Q: What does DFT-PBEsol give for CaGa₂Se₄ in P-42m?
A: The lowest optical phonon at the zone centre (negative if imaginary) is 58.81 cm⁻¹.

Task: estimate the DFT (r2SCAN) result for Ag3VTe4 in P-43m (-1% biaxial strain in the (110) plane).
Answer: lowest optical phonon at the zone centre (negative if imaginary) 33.27 cm⁻¹

Q: What does PET-OMat-S (machine-learned potential) give for Zr₃SnO₈ in P-43m (remark: without LO-TO splitting)?
A: The highest zone-center phonon is 685 cm-1.

Q: What does DFT (r2SCAN) give for Sc₂Zr₂FeRuCo₂ in I4mm?
A: The density of states within about 0.2 eV of the Fermi level is 0.371 states/eV per atom.

Task: estimate the mBEEF result for BaScO3 in Pm-3m.
Answer: volume 14.9 Å³/atom

Task: estimate the DFT-PBEsol result for InPO4 in I41/amd.
Answer: volume 11.1 Å³/atom
Measurements on InPO4 (Cmcm) find a volume of 11.75 Å³/atom (diffraction).

Task: estimate the G0W0+BSE result for HfSn₃O₈ in I-42m.
Answer: refractive index at 589 nm with excitons 2.223

Task: estimate the hybrid DFT (HSE06) result for Sr₂CAs₂ClBr in Cm (under uniaxial strain of -1.5% in the [010] direction, other dimensions fixed).
Answer: calculated smallest direct gap 1.945 eV, energy relative to the unstrained cell 0.694 meV/atom and uniaxial stress, positive in tension -0.508 GPa

Task: estimate the DFT (r2SCAN) result for LaPtSn in P-6m2 (-2.4% biaxial strain parallel to (11-20)).
Answer: density of states within about 0.2 eV of the Fermi level 0.392 states/eV per atom, mean Fermi velocity 5.085 10⁵ m/s and mean in-plane stress, positive in tension -2.413 GPa

Q: What does SevenNet-0 (machine-learned potential) give for BaPb3Ga4O10 in P1?
A: The shear modulus (Hill average) is 23.22 GPa, the Young's modulus (Hill average) is 61.05 GPa, the Poisson's ratio (Hill average) is 0.315, the longitudinal speed of sound in a polycrystal is 3.563 km/s, the transverse speed of sound in a polycrystal is 1.854 km/s and the elastic Debye temperature is 243.3 K.

Q: What does hybrid DFT (HSE06) give for BaSrIn₂N₂ in Imma?
A: The density of states within about 0.4 eV of the Fermi level is 0.156 states/eV per atom.

Task: estimate the HSE12s result for MgYIr₂Ge₂ in P-3m1.
Answer: calculated band gap 0.00 eV

Task: estimate the DFT-PBEsol result for TiTaNb2 in Fm-3m (on the lattice of TiTaMo2).
Answer: mean distance to the nearest neighbour 2.737 Å and mean distance from the Nb site to its 8 nearest neighbours 2.737 Å

Task: estimate the HISS result for hcp Au (remark: without LO-TO splitting).
Answer: highest zone-center phonon 146 cm-1

Q: What does DFT (r2SCAN) give for Ru₂N in P6₃/mmc?
A: The volume is 11.0 Å³/atom.

Task: estimate the PET-OMAD-S (machine-learned potential) result for Hg₂CuSbS₄ in I-42m.
Answer: volume 24.0 Å³/atom

Q: What does r2SCAN+D3(BJ) give for Bi₂S₂Se in R-3m (under uniaxial strain of +1.6% in the [1-100] direction, other dimensions fixed)?
A: The lowest optical phonon at the zone centre (negative if imaginary) is 40.60 cm⁻¹.

Q: What does DFT (r2SCAN) give for L10 CoPt in P4/mmm?
A: The magnetic moment is 1.22 μB/atom.
In experiments on it, the net moment is 1.2 μB/atom.

Q: What does DFT (r2SCAN) give for Cs₂MnF₅ in P4/mmm?
A: The volume is 21.6 Å³/atom.

Q: What does SOGGA give for Zr₂TiCu in P4/mmm?
A: The formation energy is -0.07 eV/atom.

Q: What does r2SCAN+D3(BJ) give for RhPI₂ in P3m1?
A: The lattice constant a is 3.751 Å, the lattice constant c is 8.475 Å, the density is 6.234 g/cm³, the mean distance to the nearest neighbour is 2.484 Å and the mean distance from I to its nearest neighbour is 2.597 Å.

Q: What does DFT-PBEsol give for Mn2CuMoO6 in R3?
A: The magnetic moment is 0.70 μB/atom.

Task: estimate the DFT (r2SCAN) result for K2InH5 in P4/mmm (remark: without LO-TO splitting).
Answer: highest zone-center phonon 1436 cm-1

Q: What does DD-RSH-CAM+SOC give for Fr5HBr4 in I4/m?
A: The calculated band gap is 5.25 eV.